First-principles data

monoclinic BiCs₄SbO₅ (Cm)
functional: DD-RSH-CAM
absorption edge at α = 10 μm⁻¹: 5.122 eV
589 nm reflectivity: 7.665 %
refractive index at a wavelength of 589 nm: 1.766
extinction coefficient κ (λ = 589 nm): 0.000
refractive index at a wavelength of 193 nm: 1.943
extinction coefficient κ (λ = 193 nm): 0.537

In2PbZrO6 (R3), on the lattice of Sc2PbZrO6
functional: PBEsol
absorption edge at α = 10 μm⁻¹: 3.028 eV
589 nm reflectivity: 18.95 %
refractive index at a wavelength of 589 nm: 2.542
extinction coefficient κ (λ = 589 nm): 0.000
refractive index at a wavelength of 193 nm: 2.033
extinction coefficient κ (λ = 193 nm): 1.602

monoclinic Bi₂Ge₂S₇ (C2/m)
functional: MN15
absorption edge at α = 10 μm⁻¹: 3.462 eV
589 nm reflectivity: 21.92 %
refractive index at a wavelength of 589 nm: 2.761
extinction coefficient κ (λ = 589 nm): 0.000
refractive index at a wavelength of 193 nm: 2.311
extinction coefficient κ (λ = 193 nm): 1.781

wurtzite-derived β-copper gallium oxide, uniaxial strain ε = -2.4% along [001]
functional: CAM-B3LYP
absorption edge at α = 10 μm⁻¹: 4.587 eV
589 nm reflectivity: 9.520 %
refractive index at a wavelength of 589 nm: 1.892
extinction coefficient κ (λ = 589 nm): 0.000
refractive index at a wavelength of 193 nm: 2.064
extinction coefficient κ (λ = 193 nm): 0.438

tetragonal BaTiO3 (P4mm)
functional: SCAN
absorption edge at α = 10 μm⁻¹: 3.224 eV
589 nm reflectivity: 18.80 %
refractive index at a wavelength of 589 nm: 2.531
extinction coefficient κ (λ = 589 nm): 0.000
refractive index at a wavelength of 193 nm: 1.889
extinction coefficient κ (λ = 193 nm): 0.757
observed: refractive index = 2.3 (tetragonal, mean index)

tetragonal Mo₂PbCaO₈ (I4̄)
functional: r2SCAN50
absorption edge at α = 10 μm⁻¹: 6.884 eV
589 nm reflectivity: 10.55 %
refractive index at a wavelength of 589 nm: 1.962
extinction coefficient κ (λ = 589 nm): 0.000
refractive index at a wavelength of 193 nm: 2.422
extinction coefficient κ (λ = 193 nm): 0.000

rhombohedral Ag₃K₃SbAs (R3m), at a pressure of 6 GPa
functional: HISS
absorption edge at α = 10 μm⁻¹: 2.251 eV
589 nm reflectivity: 32.74 %
refractive index at a wavelength of 589 nm: 3.640
extinction coefficient κ (λ = 589 nm): 0.343
refractive index at a wavelength of 193 nm: 1.426
extinction coefficient κ (λ = 193 nm): 1.471

CuAu-ordered copper indium sulfide
functional: LDA
absorption edge at α = 10 μm⁻¹: 1.605 eV
589 nm reflectivity: 28.01 %
refractive index at a wavelength of 589 nm: 2.912
extinction coefficient κ (λ = 589 nm): 0.935
refractive index at a wavelength of 193 nm: 1.750
extinction coefficient κ (λ = 193 nm): 1.992
observed: CuInS2 (chalcopyrite, I-42d): refractive index = 2.6

Zn6STe5 (P3m1)
functional: rSCAN
absorption edge at α = 10 μm⁻¹: 3.061 eV
589 nm reflectivity: 25.46 %
refractive index at a wavelength of 589 nm: 3.035
extinction coefficient κ (λ = 589 nm): 0.076
refractive index at a wavelength of 193 nm: 1.677
extinction coefficient κ (λ = 193 nm): 2.502

cubic AgSrBaP (F4̄3m)
functional: HLE17
absorption edge at α = 10 μm⁻¹: 0.956 eV
589 nm reflectivity: 27.88 %
refractive index at a wavelength of 589 nm: 2.628
extinction coefficient κ (λ = 589 nm): 1.189
refractive index at a wavelength of 193 nm: 0.980
extinction coefficient κ (λ = 193 nm): 1.291

monoclinic CdLi₄N₂ (C2/m), (0001)-plane biaxial strain: +2.4%, cell clamped out of plane
functional: r2SCAN+D4
absorption edge at α = 10 μm⁻¹: 2.281 eV
589 nm reflectivity: 27.54 %
refractive index at a wavelength of 589 nm: 3.193
refractive index at a wavelength of 193 nm: 1.430
extinction coefficient κ (λ = 193 nm): 1.129

VAlO3 (P63/mmc)
functional: r2SCAN
absorption edge at α = 10 μm⁻¹: 3.343 eV
589 nm reflectivity: 10.94 %
refractive index at a wavelength of 589 nm: 1.988
extinction coefficient κ (λ = 589 nm): 0.023
refractive index at a wavelength of 193 nm: 2.409
extinction coefficient κ (λ = 193 nm): 0.899

FrNa2LiCu2P2 (C2/m), at 2 GPa
functional: PBEsol
absorption edge at α = 10 μm⁻¹: 1.299 eV
589 nm reflectivity: 35.19 %
refractive index at a wavelength of 589 nm: 3.454
extinction coefficient κ (λ = 589 nm): 1.216
refractive index at a wavelength of 193 nm: 1.282
extinction coefficient κ (λ = 193 nm): 1.273

cubic strontium titanate
functional: HSE06
absorption edge at α = 10 μm⁻¹: 4.154 eV
refractive index at a wavelength of 589 nm: 2.224
extinction coefficient κ (λ = 589 nm): 0.000
refractive index at a wavelength of 193 nm: 2.168
observed: refractive index = 2.41 (visible light)

Pb2ZnWO6 (I4/m)
functional: HSE06
absorption edge at α = 10 μm⁻¹: 3.886 eV
589 nm reflectivity: 19.87 %
refractive index at a wavelength of 589 nm: 2.609
extinction coefficient κ (λ = 589 nm): 0.000
refractive index at a wavelength of 193 nm: 2.068
extinction coefficient κ (λ = 193 nm): 1.552

La2Hf2O5Se2 (I4/mmm)
functional: r2SCAN
absorption edge at α = 10 μm⁻¹: 3.825 eV
589 nm reflectivity: 17.60 %
refractive index at a wavelength of 589 nm: 2.446
extinction coefficient κ (λ = 589 nm): 0.000
refractive index at a wavelength of 193 nm: 2.471
extinction coefficient κ (λ = 193 nm): 1.528

Ag3PO4 (P-43n), +1.6% uniaxial strain along [001], other dimensions held
functional: PBEsol
absorption edge at α = 10 μm⁻¹: 3.550 eV
589 nm reflectivity: 15.32 %
refractive index at a wavelength of 589 nm: 2.266
extinction coefficient κ (λ = 589 nm): 0.191
refractive index at a wavelength of 193 nm: 1.782
extinction coefficient κ (λ = 193 nm): 0.942
observed: unstrained Ag3PO4 (P-43n): refractive index = 1.975 (powder, at 589 nm, grain immersion in index oils)

orthorhombic Si₄Ge₃Sn (Cmm2)
functional: LAK
absorption edge at α = 10 μm⁻¹: 2.293 eV
589 nm reflectivity: 38.17 %
refractive index at a wavelength of 589 nm: 4.217
refractive index at a wavelength of 193 nm: 1.113
extinction coefficient κ (λ = 193 nm): 2.766

cubic AgBC₄N₄ (silver tetracyanoborate) (P4̄3m)
functional: r2SCAN
absorption edge at α = 10 μm⁻¹: 4.571 eV
589 nm reflectivity: 6.596 %
refractive index at a wavelength of 589 nm: 1.691
extinction coefficient κ (λ = 589 nm): 0.000
refractive index at a wavelength of 193 nm: 1.591
extinction coefficient κ (λ = 193 nm): 0.006

monoclinic SrGe₃Te₄ (Pm)
functional: r2SCAN-L
absorption edge at α = 10 μm⁻¹: 1.160 eV
589 nm reflectivity: 46.73 %
refractive index at a wavelength of 589 nm: 4.175
extinction coefficient κ (λ = 589 nm): 2.137
refractive index at a wavelength of 193 nm: 1.116
extinction coefficient κ (λ = 193 nm): 1.804

Ca3PSb (Pmmn), on the lattice of Sr3PSb
functional: DD-r2SCANH
absorption edge at α = 10 μm⁻¹: 2.226 eV
589 nm reflectivity: 32.95 %
refractive index at a wavelength of 589 nm: 3.686
extinction coefficient κ (λ = 589 nm): 0.171
refractive index at a wavelength of 193 nm: 1.161
extinction coefficient κ (λ = 193 nm): 1.794

orthorhombic Cd₂Sn₂S₃Se (Pmm2), with the lattice vectors of Pb₂Cd₂S₃Se
functional: CAM-B3LYP
absorption edge at α = 10 μm⁻¹: 4.427 eV
589 nm reflectivity: 15.71 %
refractive index at a wavelength of 589 nm: 2.313
extinction coefficient κ (λ = 589 nm): 0.000
refractive index at a wavelength of 193 nm: 2.856
extinction coefficient κ (λ = 193 nm): 0.812

trigonal Mg₂PbSnSe₂Te₂ (P3m1), -1% equibiaxial strain in (0001)
functional: r2SCAN
absorption edge at α = 10 μm⁻¹: 2.340 eV
589 nm reflectivity: 31.89 %
refractive index at a wavelength of 589 nm: 3.590
extinction coefficient κ (λ = 589 nm): 0.118
refractive index at a wavelength of 193 nm: 1.655
extinction coefficient κ (λ = 193 nm): 1.612

tetragonal ZrSr₂O₂Se₂ (I4/mmm), with the lattice vectors of Sr₂ZrO₂S₂
functional: TASK
absorption edge at α = 10 μm⁻¹: 3.421 eV
589 nm reflectivity: 16.32 %
refractive index at a wavelength of 589 nm: 2.355
extinction coefficient κ (λ = 589 nm): 0.000
refractive index at a wavelength of 193 nm: 2.749
extinction coefficient κ (λ = 193 nm): 0.983

tetragonal Pb₄CaTe₅ (I4/m)
functional: TM
absorption edge at α = 10 μm⁻¹: 1.566 eV
589 nm reflectivity: 60.96 %
refractive index at a wavelength of 589 nm: 5.895
extinction coefficient κ (λ = 589 nm): 3.586
refractive index at a wavelength of 193 nm: 0.996
extinction coefficient κ (λ = 193 nm): 1.670

tetragonal Li₂Ba₂STeF₂ (P4mm)
functional: r2SCAN+rVV10
absorption edge at α = 10 μm⁻¹: 4.239 eV
589 nm reflectivity: 13.70 %
refractive index at a wavelength of 589 nm: 2.175
extinction coefficient κ (λ = 589 nm): 0.000
refractive index at a wavelength of 193 nm: 1.897
extinction coefficient κ (λ = 193 nm): 1.509

rhombohedral TaLaMg₂O₆ (R3̄)
functional: DD-RSH-CAM
absorption edge at α = 10 μm⁻¹: 7.176 eV
589 nm reflectivity: 9.247 %
refractive index at a wavelength of 589 nm: 1.874
extinction coefficient κ (λ = 589 nm): 0.000
refractive index at a wavelength of 193 nm: 2.303
extinction coefficient κ (λ = 193 nm): 0.000

SnPb3SSe3 (I4mm)
functional: HSE06
absorption edge at α = 10 μm⁻¹: 1.494 eV
589 nm reflectivity: 46.66 %
refractive index at a wavelength of 589 nm: 4.913
extinction coefficient κ (λ = 589 nm): 1.371
refractive index at a wavelength of 193 nm: 0.880
extinction coefficient κ (λ = 193 nm): 1.619

monoclinic Bi₄CaSrO₈ (Cm)
functional: SCAN+rVV10
absorption edge at α = 10 μm⁻¹: 3.289 eV
589 nm reflectivity: 17.39 %
refractive index at a wavelength of 589 nm: 2.431
extinction coefficient κ (λ = 589 nm): 0.000
refractive index at a wavelength of 193 nm: 1.970
extinction coefficient κ (λ = 193 nm): 1.234

trigonal Nb₂SrS₆ (P3̄1m)
functional: r2SCAN
absorption edge at α = 10 μm⁻¹: 1.401 eV
589 nm reflectivity: 36.82 %
refractive index at a wavelength of 589 nm: 2.998
extinction coefficient κ (λ = 589 nm): 1.732
refractive index at a wavelength of 193 nm: 1.569
extinction coefficient κ (λ = 193 nm): 1.344

orthorhombic MoV₂O₈ (Cmm2)
functional: PBEsol0
absorption edge at α = 10 μm⁻¹: 4.112 eV
589 nm reflectivity: 16.84 %
refractive index at a wavelength of 589 nm: 2.392
extinction coefficient κ (λ = 589 nm): 0.000
refractive index at a wavelength of 193 nm: 2.088
extinction coefficient κ (λ = 193 nm): 1.989

trirutile zinc tantalate, +1% equibiaxial strain in (100)
functional: r2SCAN
absorption edge at α = 10 μm⁻¹: 3.929 eV
589 nm reflectivity: 16.62 %
refractive index at a wavelength of 589 nm: 2.376
extinction coefficient κ (λ = 589 nm): 0.000
refractive index at a wavelength of 193 nm: 1.842
extinction coefficient κ (λ = 193 nm): 1.439